Q: What does DFT-PBE give for GaIn3P4 [R3m, #160]?
A: The density is 4.459 g/cm³, the mean distance to the nearest neighbour is 2.503 Å, the lattice constant a is 4.135 Å, the lattice constant c is 40.59 Å and the mean distance from the P site to its 4 nearest neighbours is 2.535 Å.

Measurements on SnSb (phase not stated) find a density of 6.94 g/cm³.
Q: What does DFT-PBEsol give for SnSb [P-6m2]?
A: The density is 7.568 g/cm³, the mean distance to the nearest neighbour is 3.256 Å, the lattice constant a is 3.256 Å, the lattice constant c is 5.746 Å and the mean distance from the Sn site to its 12 nearest neighbours is 3.345 Å.

Q: What does DFT-PBEsol give for NiAgPt2 [R-3m]?
A: The density is 16.14 g/cm³, the mean distance to the nearest neighbour is 2.618 Å, the lattice constant a is 2.731 Å, the lattice constant c is 26.61 Å and the mean distance from the Pt site to its 12 nearest neighbours is 2.727 Å.

Experiment gives LiCd (Fd-3m) a = 6.701 Å (NaTl type (B32)).
Task: estimate the DFT-PBEsol result for NaTl-type LiCd [Fd-3m].
Answer: density 5.485 g/cm³, mean distance to the nearest neighbour 2.863 Å, lattice constant a 6.612 Å and mean distance from the Cd site to its 8 nearest neighbours 2.863 Å

Q: What does DFT-PBEsol give for LaAs2FeO6 [R3m]?
A: The density is 4.394 g/cm³, the mean distance to the nearest neighbour is 1.878 Å, the lattice constant a is 5.826 Å, the lattice constant c is 17.00 Å and the mean distance from the As site to its 3 nearest neighbours is 1.820 Å.

Q: What does DFT-PBE give for La2PbSnO6 [R-3]?
A: The density is 7.022 g/cm³, the mean distance to the nearest neighbour is 2.205 Å, the lattice constant a is 6.221 Å, the lattice constant c is 14.81 Å and the mean distance from the Sn site to its 6 nearest neighbours is 2.108 Å.

Experiment gives CdS (P63mc) a density of 4.82 g/cm³ (300 K).
Task: estimate the DFT-PBE result for CdS [Cmc21].
Answer: density 4.582 g/cm³, mean distance to the nearest neighbour 2.570 Å, lattice constant a 4.204 Å, lattice constant b 7.281 Å, lattice constant c 6.842 Å and mean distance from the Cd site to its 4 nearest neighbours 2.571 Å

Task: estimate the DFT-PBEsol result for AlIn2Y2N5 [R-3m, #166].
Answer: density 6.755 g/cm³, mean distance to the nearest neighbour 2.297 Å, lattice constant a 3.302 Å, lattice constant c 39.40 Å and mean distance from the In site to its 6 nearest neighbours 2.332 Å

In experiments on AlPO4 (I-4), a = 4.85, c = 6.6 Å (diffraction). In experiments on AlPO4 (trigonal, P3121), the density is 2.556 g/cm³ (single crystal, 298 K).
Task: estimate the DFT-r2SCAN result for AlPO4 [I-4].
Answer: density 2.186 g/cm³, mean distance to the nearest neighbour 1.559 Å, lattice constant a 5.008 Å, lattice constant c 7.386 Å and shortest distance from Al to another atom 1.736 Å

Q: What does DFT-PBE give for CSi5 [Amm2]?
A: The density is 2.499 g/cm³, the mean distance to the nearest neighbour is 2.097 Å, the lattice constant a is 5.925 Å, the lattice constant b is 3.584 Å, the lattice constant c is 19.08 Å and the mean distance from the C site to its 4 nearest neighbours is 1.954 Å.

Task: estimate the DFT-r2SCAN result for SnHfSr2O6 [P4/mmm, #123].
Answer: density 6.916 g/cm³, mean distance to the nearest neighbour 2.205 Å, lattice constant a 4.095 Å, lattice constant c 8.140 Å and mean distance from the Hf site to its 6 nearest neighbours 2.047 Å

Task: estimate the DFT-r2SCAN result for Zr3Si3N8 [P31c, #159].
Answer: density 4.124 g/cm³, mean distance to the nearest neighbour 1.823 Å, lattice constant a 8.463 Å, lattice constant c 6.103 Å and mean distance from the Zr site to its 4 nearest neighbours 2.056 Å